First-principles data

crystal; symmetry; system; theory; remark; result; experimental value
AsGaMg2N4; Pmn2_1; -; PET-MAD-S 1.6 (machine-learned potential); -; ΘD (elastic) 638.2 K; -
Cl4I4PbSn3; P1; -; LDA; -; ΔE_mix vs. C2/m PbClI and C2/m SnClI 0.144 meV atom⁻¹; -
BeCdSe2; Pmn2_1; -; r2SCAN; -; formation energy per atom -0.79 eV/atom; -
Gd2Co5IrPt4; Immm; -; HISS; doubtful: the cell isn't fully relaxed; theoretical Eg 0.00 eV; -
HfPtSe6Zr; P3m1; +1.12% [11-20]/[1-100] shear strain; r2SCAN+D3(BJ); -; theoretical Eg 0.28 eV; -
cubic titanium disulfide; -; -; HSE06; -; atomic volume 19.6 Å3/atom; TiS2 (C2/m): volume = 39.12 Å³/atom (diffraction)
Au2SnZn; Fm-3m; -; HISS+SOC; -; theoretical Eg 0.00 eV; -
F6PtRb; R-3; with the lattice vectors of KPtF6; OFR2; -; N(E) within ~0.2 eV of EF 1.246 states/eV per atom; -
GaAlB2N4; Amm2; -; MACE-MPA-0+D3(BJ) (machine-learned potential); -; atomic volume 8.2 Å3/atom; -
As3In5PSb; R3m; -; PBEsol; -; "elastic modulus C44 22.22 GPa; polycrystalline Poisson's ratio ν (Hill average) 0.302; empirical-model Hv 3.702 GPa; longitudinal sound velocity vl (polycrystalline) 3.976 km/s; transverse acoustic velocity vT in polycrystalline form 2.116 km/s; ΘD (elastic) 229.5 K"; -
silver selenide (Ag2Se); P-3m1; -; HSE03; -; theoretical Eg 0.00 eV; Ag2Se (P212121): band gap = 0.08 eV (293 K)
GeO4Ti; P2_12_12; -; AM05; -; theoretical Eg 2.07 eV; -
barium yttrium oxide (BaY2O4); Cmcm; -; HSE12s; -; theoretical smallest valence-to-conduction band gap at the same k-point 4.678 eV; -
Cd4STe4Zn; R3m; biaxially strained by -0.5% in the (11-20) plane; PBEsol; -; theoretical smallest valence-to-conduction band gap at the same k-point 0.300 eV; -
ordered In0.4Al0.6N; R-3m; +2% axial strain in the [11-20] direction; PBEsol; without LO-TO splitting; top zone-centre optical mode 709 cm^-1; -
ZrPtSSe3; P3m1; +2.25% biaxial strain in the (0001) plane, other dimensions held; rVV10; without LO-TO splitting; top zone-centre optical mode 277 cm^-1; -